Simulation summary

Q: What does rev-vdW-DF2 give for rhombohedral SbAs [R3m]?
A: The atomic volume is 26.3 A^3/atom.
Experimentally, SbAs (R-3m) has a volume of 25.35 Å³/atom (diffraction).

Task: estimate the r²SCAN+DMFT at 600 K with a fixed double counting, paramagnetic result for Ti$_5$Si$_2$C$_3$ MAX phase.
Answer: E$_g$ (DMFT, paramagnetic) 0.0 eV, DMFT quasiparticle mass enhancement m*/m$_b$ 1.10, DMFT Sommerfeld coefficient per mole of formula units 6.4 mJ/(mol K²), maximum root-mean-square z component of the instantaneous local moment in DMFT 1.55 μ_B and largest persistent on-site moment along one axis in the paramagnetic DMFT solution 0.09 μ_B

Task: estimate the DFT-HSE06 result for trigonal Bi$_2$Mg$_4$O$_9$ [P$\bar{3}$c1].
Answer: calculated E$_g$ (direct) 3.03 eV, mass density 6.40 g/cm³ and decomposition energy (negative if stable) 20 meV atom⁻¹

Task: estimate the DFT-r2SCAN result for monoclinic Ti$_4$TaC$_4$ [C2/m].
Answer: shear modulus G 165 GPa and Young's modulus 398 GPa